Compound  Symmetry  System  Theory  Remark  Result  expt.
ScHf₂PtGeSi  Cmcm, No. 63  (0 1 0) slab, slab: large  learned potential, on a structure that it relaxed and DFT didn't  -  CO adsorption energy from a machine learning potential (structure relaxed with that potential, not DFT) -1.37 eV  -
Li2CuPO4  Pmn21  -  HSE06  -  mean atomic volume 10 Å³ per atom  -
Cd₃BeO₄  P2₁3, No. 198  no spin  r²SCAN  -  theoretical energy band gap 0.3 eV  -
NiPdAl₃  P3m1, No. 156  -  r²SCAN  -  bulk modulus B 142 GPa  -
ScZr₂Pt₂  I4/mmm, No. 139  -  r²SCAN  -  bulk modulus B 141 GPa  -
Li₂Hf₄Sb₄ON  P2/m, No. 10  -  r²SCAN  -  theoretical energy band gap 0.0 eV  -
Li2Ca2Sn2Te5  P-3m1  -  r²SCAN  -  mean atomic volume 30 Å³ per atom  -
orthorhombic perovskite sodium magnesium hydride  -  -  r²SCAN  -  hydrogenic donor ionization energy ED 73.77 meV; donor Bohr radius 8.7 Å; static permittivity εs in the screened Coulomb potential of a point charge 11.2  -
CsAuTeSe₂  C2/m, No. 12  -  r²SCAN+rVV10  -  area-weighted mean surface energy from the Wulff construction 0.21 J/m2; Wulff area fraction of the main facet family 44 %; degree of flatness of the equilibrium particle shape 1.14; elongation of the equilibrium morphology 1.21; sphericity of the Wulff shape 0.89; E_f of a 5 nm nanoparticle -0.485 eV atom⁻¹  -
sudburyite (palladium antimonide)  -  (202̄1) slab  r²SCAN  -  surface energy σ 0.8 J/m2  -
RhTiVO₆  P2₁, No. 4  -  r²SCAN  -  density ρ 5.23 g/cc; energy relative to competing phases 22 meV atom⁻¹; cohesive energy Ec 5.86 eV atom⁻¹  -
TiWO₅  P4/n, No. 85  -  HSE06  -  theoretical minimum direct energy gap 4.19 eV  -
Be₂Al₅Si₂As₉  C2, No. 5  -  r²SCAN  -  bulk modulus B 78 GPa  -
Zr₇RhIn₂  P4/mmm, No. 123  -  r²SCAN  -  mean atomic volume 21 Å³ per atom  -
W₇Se₂S₂₈  P1, No. 1  -  HSE06+D3  -  mean atomic volume 22 Å³ per atom  -
bismuthinite (bismuth sulfide)  Pnma, No. 62  neutral S-site vacancy, S-rich  r²SCAN+rVV10  -  E_f 1.9 eV  -
K6MnSe4  P63mc  -  HSE06  -  theoretical energy band gap 2.5 eV  -
LiGa₂Al₃O₈  P4₃32, No. 212  -  derived from the study of a defect (r²SCAN, against HSE06's band edges), and from the study of self-trapping (r²SCAN, with the carrier's self-interaction removed)  -  energy cost of replacing a hole with a proton -1.03 eV  -
NaTcO₃  P2₁/m, No. 11  -  r²SCAN  -  modulus of elasticity in shear 70 GPa; elastic modulus 174 GPa  -
wurtzite ZnTe  P63mc  -  r²SCAN  -  bulk modulus B 49 GPa  ZnTe (zinc blende (ZnTe-I), F-43m): bulk modulus 50.6 GPa (powder, high-pressure XRD)
RhAlSb  F4̄3m, No. 216  -  GGA-PBEsol  -  bulk modulus B 132 GPa  -
Cs₄NbAlAs₄  I222, No. 23  -  HSE06  -  theoretical energy band gap 1.1 eV  -
PbTi₃O₇  R3̄, No. 148  -  r²SCAN  -  density ρ 5.03 g/cc; cohesive energy Ec 6.26 eV atom⁻¹  PbTi3O7 (monoclinic, P21/m): density 5790 kg/m³, or 5.79 g/cm³
KTiW₃Si₈N₁₆  P6̄m2, No. 187  (0001) slab  r²SCAN  -  surface energy σ 0.3 J/m2  -
Hf₁₀Ga₃C₆  Pm, No. 6  -  r²SCAN  -  theoretical energy band gap 0.0 eV  -
Ti₂WNi  Fm3̄m, No. 225  (1 1 0) slab, no spin  r²SCAN  -  surface energy σ 2.5 J/m2  -
BiCu₂SbSe₂S₂  Pmn2₁, No. 31  -  HSE06  -  theoretical minimum direct energy gap 1.43 eV  -
Ni₃In₂Ge  P6/mmm, No. 191  (0001) slab  the study of adsorption in HSE06+D4 (starting from r²SCAN's structures)  -  energy change on hydrogen adsorption using the HSE06 hybrid functional with Grimme's D4 dispersion -0.84 eV; energy change on sulfur adsorption using the HSE06 hybrid functional with Grimme's D4 dispersion -1.68 eV; ΔE_H* − ΔE_S* at the HSE06-D4 level 0.83 eV  -
SmNiSn  Pnma, No. 62  (2 1 0) slab, no spin  r²SCAN  -  electron work function 3.5 eV  -
Pt₂Si₃  R3m, No. 160  -  r²SCAN  -  mean atomic volume 16 Å³ per atom  -
TaNbIr  Cmmm, No. 65  (0 0 1) slab  RPBE  on the Nb6Ir5 side of (001), C next to Nb, H to Nb and Ta  RPBE dissociative adsorption energy of CH₄ (adjacent fragments) -0.84 eV  -
Zn₂₃SnTe₂₄  P4̄m2, No. 115  -  r²SCAN+rVV10  -  mean atomic volume 29 Å³ per atom  -